Computed values

With vdW-DF2, we obtain for Zr4PdSi4 [#12] a density of states within about 0.2 eV of the Fermi level of 0.558 states/eV per atom.
Calculations on Tl3BiTe4 [#139] with r²SCAN yield a formation energy of -0.25 eV/atom.
Calculations on C9H4Cl3IO [P-1] with r2SCAN+D3(BJ)-ATM yield a hole mass (harmonic mean over directions) of 2.484 m_e.
With r²SCAN, we obtain for Ba3Mg3In2Ga [#189] (+3% biaxial strain in the (11-20) plane) a calculated band gap of 0.00 eV.
Calculations on C18H8N4O2 [C2/m] (+2% uniaxial strain along [100], other dimensions held) with r2SCAN+D3(BJ) (remark: doubtful) yield a hole mass (harmonic mean over directions) of 1.950 m_e.
With optPBE-vdW, we obtain for rhombohedral perovskite KNbO3 (+2.25% shear strain between [11-20] and [1-100]) a mean electron effective mass of 0.72 m_e.
Calculations on BaPtO3 [#63] with SCAN+rVV10 yield a formation energy of -1.77 eV/atom.
With PBEsol+DMFT, we obtain for Ba4NiAgO8 [#65] (+1% uniaxial strain along [100]) a largest lasting moment of a d shell in the paramagnet of 0.123 μB, a largest instantaneous moment of a d shell of 1.209 μB and a mass enhancement of the quasiparticles of 1.128.
With r²SCAN, we obtain for Ce2AgAuSi2 [#156] a net magnetic moment of 0.34 μB/atom.
With MS-B86bl, we obtain for Sc2TiZnN [#123] a volume of 16.1 Å³/atom.
Calculations on Sn2Ge5Te7 [#166] (+2% uniaxial strain along [0001]) with r²SCAN yield a calculated band gap of 0.00 eV.
With PET-OMAD-S (machine-learned potential), we obtain for Sr3Ga2As4 [#12] a bulk modulus of 37 GPa.
Calculations on Sc6AlGaN8 [#5] with PET-OMAD-S (machine-learned potential) yield a shear modulus (Hill average) of 141.1 GPa, a Young's modulus (Hill average) of 345.2 GPa, a Poisson's ratio (Hill average) of 0.224, a longitudinal speed of sound in a polycrystal of 9.199 km/s, a transverse speed of sound in a polycrystal of 5.489 km/s and an elastic Debye temperature of 823.2 K.
Calculations on Sc4PbAsTe2 [#10] with PET-OMat-S (machine-learned potential) yield a shear modulus (Hill average) of 33.98 GPa, a Young's modulus (Hill average) of 86.56 GPa, a Poisson's ratio (Hill average) of 0.274, a longitudinal speed of sound in a polycrystal of 4.258 km/s, a transverse speed of sound in a polycrystal of 2.376 km/s and an elastic Debye temperature of 270.3 K.
With r2SCAN+D3(BJ), we obtain for Nb2MoTe6 [#12] (-0.5% biaxial strain in the (100) plane) a longest distance from Nb to its first shell of neighbours of 3.229 Å and a strain normal to the (100) plane of 0.342 %.
Calculations on CsCrAs2S7 [#5] with HSE (remark: not the ground state) yield a density of 2.936 g/cm³, a mean distance to the nearest neighbour of 2.321 Å, a lattice constant a of 8.906 Å, a lattice constant b of 9.961 Å, a lattice constant c of 7.170 Å and a β of the conventional cell of 96.05 °.
Calculations on Hf5Mn4Fe [#123] with r²SCAN (remark: doubtful) yield a bulk modulus of 74 GPa.
Calculations on Sc4PtCo2Ga [#166] with PET-OMat-S (machine-learned potential) yield a bulk modulus of 105 GPa.
With GGA-PBEsol, we obtain for La2Pd4In3Si [#115] (remark: doubtful) a density of states within about 0.2 eV of the Fermi level of 0.603 states/eV per atom.
Calculations on InSb5Te9 [#156] with HSE06+D3(BJ) yield a calculated band gap of 0.26 eV.
With LDA, we obtain for Mo3Ag [#223] a density of states within about 0.2 eV of the Fermi level of 0.810 states/eV per atom.
With GGA-PBEsol, we obtain for PrMo2Si2C [#123] (-1.5% biaxial strain in the (001) plane) a reflectance at 589 nm of 50.58 %, a refractive index at 589 nm of 3.218, an extinction coefficient at 589 nm of 2.873, a refractive index at 193 nm of 1.918 and an extinction coefficient at 193 nm of 2.461.
Measurements on unstrained Ge (P43212) find a volume of 20.45 Å³/atom (diffraction). With r2SCAN+rVV10, we obtain for ST12 Ge (-0.5% biaxial strain in the (001) plane) a volume of 20.6 Å³/atom.
With r²SCAN, we obtain for InAg6Al [#123] a lowest optical phonon at the zone centre (negative if imaginary) of 69.22 cm⁻¹.
Calculations on Sr2ScNbO6 [#87] with HSE yield a calculated smallest direct gap of 4.539 eV.
Calculations on Y6ScGaN8 [#10] (-3% biaxial strain in the (001) plane) with r²SCAN yield a mean electron effective mass of 0.23 m_e.
Calculations on Sr4SSe3 [#65] with TM yield a formation energy of -2.18 eV/atom.
Calculations on CO2 [#136] with r2SCAN+rVV10 yield a calculated band gap of 7.08 eV.
With PET-OMat-S (machine-learned potential), we obtain for NaCl-type NpP a shear modulus (Hill average) of 21.10 GPa, a Young's modulus (Hill average) of 57.05 GPa, an elastic constant C11 of 198.8 GPa, an elastic constant C12 of -3.01 GPa, an elastic constant C44 of 0.81 GPa and a Poisson's ratio (Hill average) of 0.352.
Calculations on PtNi4 [#139] (spins alternating (110) planes) with v2-sregTM yield a density of states within about 0.4 eV of the Fermi level of 1.811 states/eV per atom and a largest spin moment on one atom of 0.450 μB.
Calculations on LaPdZn [#62] (+1% uniaxial strain along [001]) with HSE yield a calculated band gap of 0.00 eV.
With PBEsol0, we obtain for ZrPt2Se6 [#12] (-2.4% biaxial strain in the (001) plane) a calculated smallest direct gap of 1.776 eV.